DFT results

BLYP run on TiS (titanium monosulphide) (#187), (112̄0) slab, film 6.5 angstroms in thickness finished: EA = 3.6 eV
GGA-PBE run on AuCu₃Sn₄ (#10), neutral tin antisite on the copper site (site 1 of 3), 32-site supercell finished: density of states within about 0.4 eV of the Fermi energy = 0.369 states/eV per atom
PBE+D4 run on GaS (gallium monosulfide) (#160), freestanding sheet, 4 layers thick (remark: doubtful) finished: IP = 5.7 eV; vs experiment: GaS (P63/mmc): ionisation energy = 6.5 eV (ultraviolet photoemission in ultrahigh vacuum)
PET-OMat-S (machine-learned potential) run on (001)-oriented W₂MoSi₆ surface (#21), film 13.3 angstroms in thickness finished: surface energy σ = 1.6 J m⁻²
r²SCAN run on LiBiBr₄ (#12), freestanding sheet, layer number N = 1 finished: EA = 4.4 eV
GGA-PBEsol run on (001)-oriented In₂WO₆ surface (#136), film 19.3 angstroms in thickness finished: EA = 3.6 eV
r²SCAN run on (001)-oriented FeSi-type RhSn surface, film 7.7 angstroms in thickness finished: mean NN distance = 2.648 Å, slab thickness between the outermost nuclei = 6.102 Å, shortest interatomic distance = 2.622 Å
rev-vdW-DF2 run on CdHg3Te4 (Pmm2) finished: computed HOMO-LUMO energy gap ΔE_HL = 0.000 eV
HSE06@PBE run on (112̄0)-oriented MgPbSSe surface (#160), film 8.1 angstroms in thickness finished: computed smallest direct gap = 2.708 eV
PET-OMAD-S (machine-learned potential) run on InGa3N3As (Cm) finished: θ_D from the mean sound velocity = 359.1 K
GGA-PBE run on Ta (elemental tantalum) (#229) finished: density of states within about 0.4 eV of the Fermi energy = 1.273 states/eV per atom
PET-MAD-S 1.6 (machine-learned potential) run on BaCd₂CTe (#156) finished: formation energy from the elements = -0.1 eV per atom